PET-OMAD-S (machine-learned potential) predicts that SrMg$_{2}$As$_{2}$ (P$\bar{3}$m1, no. 164) (+1.5% uniaxial strain along [0001]) has a volume of 24.8 Å³/atom. rVV10 gives As$_{2}$SO (P$\bar{1}$, no. 2) a density of states within about 0.4 eV of the Fermi level of 0.175 states/eV per atom, a shear modulus (Hill average) of 10.22 GPa, a Young's modulus (Hill average) of 26.77 GPa, a highest zone-centre vibration of the computed cell of 531.0 cm⁻¹ and a Poisson's ratio (Hill average) of 0.309. PBEsol+D3(BJ) gives NaLi$_{4}$NBr$_{2}$ (R$\bar{3}$m, no. 166) a hole mass (harmonic mean over directions) of 1.053 m_e. r2SCAN+D3(BJ) gives LaPdInGa2 (F222) a computed band gap of 0.00 eV. r²SCAN gives NbRu$_{3}$Al$_{2}$ (Cmmm, no. 65) a volume of 14.1 Å³/atom. r²SCAN gives TiGeSi$_{2}$O$_{8}$ (Immm, no. 71) (-0.8% biaxial strain in the (001) plane) an energy relative to the unstrained cell of 2.945 meV/atom and a mean in-plane stress, positive in tension of -6.804 GPa. GFN1-xTB (tight binding) predicts that Zr$_{2}$Se (P6$_{3}$/mmc, no. 194) (remark: doubtful: it relaxed to a cell whose proportions differ from the given one's by over 8%) has a volume of 26.9 Å³/atom. Measurements on Zr2Se (Pnnm) find a volume of 19.91 Å³/atom (diffraction). LDA predicts that MoRu$_{4}$Co (R3, no. 146) (remark: doubtful: it includes the strain energy of another functional's geometry) has an energy of formation of 0.02 eV/atom. r²SCAN predicts that Fr2MnI2Cl4 (I4/mmm) has a lowest optical phonon at the zone centre (negative if imaginary) of 31.73 cm⁻¹. r²SCAN gives ZrTi$_{2}$CuIn$_{2}$ (I4/mmm, no. 139) a density of states within about 0.4 eV of the Fermi level of 0.886 states/eV per atom. GGA-PBEsol predicts that Hf$_{3}$Fe$_{2}$CoPt$_{6}$ (C2/m, no. 12) (remark: doubtful: it relaxed to a cell whose proportions differ from the given one's by over 8%) has a volume of 14.9 Å³/atom. PET-OMat-S (machine-learned potential) gives CdZn$_{2}$S$_{2}$Se (I$\bar{4}$m2, no. 119) a volume of 23.2 Å³/atom.